Computed values

* RuPb2TaO6 [Fm-3m, No. 225]: SevenNet-l3i5 (machine-learned potential) Voigt–Reuss–Hill shear modulus 70.33 GPa, VRH-averaged elastic modulus E 186.3 GPa, C11 323.2 GPa, C12 104.3 GPa, C44 51.91 GPa, Voigt-Reuss-Hill Poisson ratio ν_VRH 0.325
* cubic titanium carbide, pressurized to 8 GPa: PET-MAD-S 1.6 (machine-learned potential) V/N 9.9 Å^3/atom [measured: TiC (Fm-3m) at ambient pressure: volume 10.13 Å³/atom (diffraction)]
* KNaFeF4 [Amm2, No. 38]: PBE0 (remark: doubtful: the run may have ended in a false, metastable or unconverged electronic or spin state) highest spin moment of any atom 3.389 μ_B
* 1T-titanium ditelluride: PBE+D3(BJ) V/N 25.2 Å^3/atom [measured: volume 26.76 Å³/atom (diffraction)]
* LuAl3O6 [R3]: HSE06@PBE theoretical direct gap Eg,dir 7.229 eV
* Pt3NiAl4 [R3, No. 146], biaxially strained by +0.5% in the (0001) plane: r²SCAN V/N 14.0 Å^3/atom
* InLiH2F2 [R3m], at 6 GPa: optB88-vdW me* 0.49 m₀
* ReMoSe4, free-standing 2D crystal: GGA-PBEsol near-Fermi-level density of states (DOS, window half-width ≈ 0.2 eV) 0.421 states/eV per atom